Simulation summary

Calculations on C1 Na2 O7 Sb1 Sn1 [P21/m, #11] with DFT (PBEsol) yield a mean atomic volume of 15.2 Å^3/atom.

Calculations on Al1 Ga1 N1 Sb1 [R3m, #160] with DFT (LDA) yield a mean atomic volume of 17.7 Å^3/atom.

With PET-OMat-S+D3(BJ) (machine-learned potential), we obtain for In1 N5 Sc4 [C2/m, #12] (under uniaxial strain of -0.8% in the [001] direction) a mean atomic volume of 11.5 Å^3/atom.

Calculations on ZrSiTe [P4/nmm] with DFT (PBEsol) yield a mean atomic volume of 20.8 Å^3/atom. Experiment gives ZrSiTe (P4/nmm) a volume of 21.66 Å³/atom (295 K, diffraction).

Calculations on Ag1 Bi1 O12 V4 [P-1, #2] (external pressure of 5 GPa) with DFT (PBEsol) yield a mean atomic volume of 11.6 Å^3/atom.

Calculations on vacancy-ordered double perovskite Cs2PbCl6 [Fm-3m] with DFT (LDA) yield a mean atomic volume of 28.4 Å^3/atom. In the lab, it shows a volume of 31.38 Å³/atom (diffraction).

Calculations on Hf1 O6 Zr2 [Immm, #71] (external pressure of 7.5 GPa) with DFT (LDA) yield a mean atomic volume of 10.3 Å^3/atom.

Calculations on CsCl-type MnHg [Pm-3m] with PET-OMat-S (machine-learned potential) yield a mean atomic volume of 18.5 Å^3/atom. When it is measured, the volume is 18.21 Å³/atom (diffraction).

With rigid-ion Morse (force field), we obtain for O8 Si3 Sn1 [P3, #143] (-1.5% equibiaxial strain in (0001)) a mean atomic volume of 18.1 Å^3/atom.

With WC, we obtain for β-tridymite SiO2 [P63/mmc] a mean atomic volume of 17.4 Å^3/atom. Experiment gives SiO2 (P63/mmc) a volume of 15.23 Å³/atom (diffraction).

With revPBE+D3(BJ), we obtain for C1 Cd1 F1 K1 O3 [P-6m2, #187] a mean atomic volume of 14.5 Å^3/atom. When it is measured, the volume is 14.44 Å³/atom (293 K, diffraction).

With PBE+D3(BJ), we obtain for Ga1 In1 S2 [P-6m2, #187] (+1% equibiaxial strain in (0001)) a mean atomic volume of 24.2 Å^3/atom.